Calculated properties

FeB-type CuY (Pnma, #62) by r2SCAN+rVV10 -> atomic volume 21.2 Å³/atom
C49 HfSi2 by r2SCAN+rVV10 -> atomic volume 16.1 Å³/atom; vs observed: volume 16.23 Å³/atom (diffraction)
ordered Hf1.5Zr0.5C (R-3m, #166) by DFT (r2SCAN) -> atomic volume 16.6 Å³/atom
SnCa2Ge2 (P4/mbm, #127) by DFT (r2SCAN) -> atomic volume 24.5 Å³/atom
YRhGa (Pnma) by DFT (r2SCAN) -> atomic volume 18.9 Å³/atom
CuCa4 (C2/m, #12) by DFT (r2SCAN) -> atomic volume 35.7 Å³/atom
Fe4Mn3 (I4/mmm, #139) by DFT (r2SCAN) -> atomic volume 12.6 Å³/atom
Ni3Sr2 (Cmce, #64) by DFT (r2SCAN) -> atomic volume 20.0 Å³/atom
Ti2MnS6 (P-3m1, #164) by r2SCAN+U -> atomic volume 20.4 Å³/atom
Ir4SrGe2 (P42/mnm, #136) by DFT (r2SCAN) -> atomic volume 17.0 Å³/atom
AlV3O9 (C2/c) by r2SCAN+U -> atomic volume 14.5 Å³/atom
NbN (P-62m, #189) by DFT (r2SCAN) -> atomic volume 11.5 Å³/atom; vs observed: NbN (Fm-3m): volume 10.47 Å³/atom (diffraction)